Simulation summary

KTcPO5 (C2)
functional: HSE06
volume: 13.2 Å3/atom

Fe2AlB2 (Pbam)
functional: r2SCAN
volume: 8.9 Å3/atom
measured: Fe2AlB2 (Cmmm): volume = 9.28 Å³/atom (diffraction)

Heusler Co2MnSi (Fm-3m)
functional: r2SCAN
volume: 10.9 Å3/atom
measured: volume = 11.09 Å³/atom (diffraction)

CaCu5O6 (P42/mmc)
functional: r2SCAN+U
volume: 10.9 Å3/atom

PtSb2S4 (P4/ncc)
functional: HSE06+D3
volume: 23.2 Å3/atom

NiTi2NbN4 (Cm)
functional: r2SCAN
volume: 10.7 Å3/atom

Cr3As7 (Im-3m)
functional: r2SCAN
volume: 15.8 Å3/atom

PdScAlTe5 (P3m1)
functional: r2SCAN+rVV10
volume: 28.4 Å3/atom

Fe5N (C2/c)
functional: r2SCAN
volume: 11.0 Å3/atom

Fe3NiGe4 (R3)
functional: r2SCAN
volume: 12.9 Å3/atom

BaGa2GeTe5 (Pm)
functional: r2SCAN
volume: 37.5 Å3/atom

Hf2NbFe (P4/nmm)
functional: r2SCAN
volume: 18.3 Å3/atom

PdScTe3 (R-3)
functional: r2SCAN+rVV10
volume: 26.8 Å3/atom

inverse spinel cupric ferrite (Imma)
functional: r2SCAN+U
volume: 10.6 Å3/atom

VCrGe2 (P21)
functional: r2SCAN
volume: 14.6 Å3/atom

VWN3 (P21/c)
functional: r2SCAN
volume: 9.8 Å3/atom

CaNiSnN2 (Pm)
functional: r2SCAN
volume: 12.7 Å3/atom

Hf2TeO6 (I4/mmm)
functional: r2SCAN+rVV10
volume: 11.2 Å3/atom

Mo2O3 (dimolybdenum trioxide) (P6322)
functional: r2SCAN+U
volume: 11.8 Å3/atom

ZnP (Pbca), without spin polarization
functional: r2SCAN+rVV10
volume: 17.0 Å3/atom

Ba2ZrMoO6 (I4/mmm)
functional: r2SCAN+U
volume: 14.2 Å3/atom

Cu5O4F (P-1)
functional: r2SCAN
volume: 11.0 Å3/atom

LiCr2NbVO8 (Cc)
functional: r2SCAN+U
volume: 11.3 Å3/atom

Ti2VGa (P4/mmm)
functional: r2SCAN
volume: 15.6 Å3/atom

HoGaBr6 (C2/m)
functional: r2SCAN+rVV10
volume: 33.3 Å3/atom

TiV2Al (F-43m)
functional: r2SCAN
volume: 15.2 Å3/atom

Au5SbS4 (P21/c)
functional: r2SCAN+rVV10
volume: 22.8 Å3/atom

ScTi3Sb4 (R-3m)
functional: r2SCAN+rVV10
volume: 21.4 Å3/atom

HfCu2 (Imma), without spin polarization
functional: r2SCAN
volume: 14.8 Å3/atom

Ga3P4 (Cm)
functional: r2SCAN+rVV10
volume: 19.8 Å3/atom

AgRuO(PO4) (C2/m)
functional: r2SCAN+rVV10
volume: 11.3 Å3/atom

Ca3SiSe5 (C2)
functional: r2SCAN
volume: 28.0 Å3/atom